Simulation summary

- monoclinic LiYBr4 [C2/m]: rVV10 calculated minimum direct band gap 2.853 eV
- hexagonal Ba3As2P [P-62m]: hybrid DFT (HSE06) calculated minimum direct band gap 1.181 eV
- AgHgPTe4 [Pc]: PBEsol+D3(BJ) calculated minimum direct band gap 0.412 eV
- cubic SrPdF6 [Fm-3m], +3% biaxial strain parallel to (001), zero out-of-plane strain: HSEsol calculated minimum direct band gap 4.542 eV, E(ε) − E(0) 13.79 meV atom⁻¹, average in-plane stress (tensile positive) 3.399 GPa
- tetragonal Al2CS [P-4m2], under 6 GPa pressure: SCAN calculated minimum direct band gap 1.779 eV
- cubic NaBaBi [F-43m]: SCAN0 calculated minimum direct band gap 2.337 eV
- SrCaZnAs2 [Cmc21], +1.6% biaxial strain in the (100) plane, other dimensions held: DD-r2SCANH calculated minimum direct band gap 1.548 eV
- Na4BaSb2 [R-3m], on the lattice of Na4BaAs2: evGW@r2SCAN calculated minimum direct band gap 2.244 eV
- Cs5H3F2 [C2/m], +2.4% biaxial strain in the (001) plane, other dimensions held: hybrid DFT (HSE06) calculated minimum direct band gap 3.902 eV
- Si2N2O [Cmc21], -1.6% biaxial strain in the (100) plane: DD-r2SCANH calculated minimum direct band gap 8.325 eV
- CuPt-ordered In0.5Al0.5P [R3m], under 4 GPa pressure: DFT (r2SCAN) calculated minimum direct band gap 2.392 eV [measured: In0.5Al0.5P (zincblende random alloy, F-43m): smallest direct gap = 2.6 eV (film, low-temperature optical absorption)]
- monoclinic Tl2HSBr [P21/m], uniaxially strained by -2% along [100]: DFT-PBEsol calculated minimum direct band gap 1.593 eV
- orthorhombic La4O4TeS [Cmmm], under biaxial strain of -0.8% in the (100) plane: DFT (r2SCAN) calculated minimum direct band gap 2.848 eV
- Cs2CaZn2Se3S [Cm], on the lattice of Cs2SrZn2Se3S: DD-r2SCANH calculated minimum direct band gap 3.694 eV
- trigonal RbCdSbF6 [P312]: DFT-PBEsol calculated minimum direct band gap 3.844 eV
- trigonal Cs2AgRhCl6 [P-3m1], under biaxial strain of -1% in the (10-10) plane: hybrid DFT (HSE06) calculated minimum direct band gap 2.542 eV